Calculated properties

At the PBEsol level, cubic perovskite cesium cadmium fluoride shows a lattice parameter along the a axis of 4.457 Å, a mass density of 5.669 g/cm³ and a nearest-neighbor distance averaged over all atoms of 2.413 Å. In the lab, CsCdF3 (Pm-3m) shows a = 4.465 Å (295 K, X-ray diffraction) and a density of 5.639 g/cm³ (perovskite (cubic), 298 K, X-ray).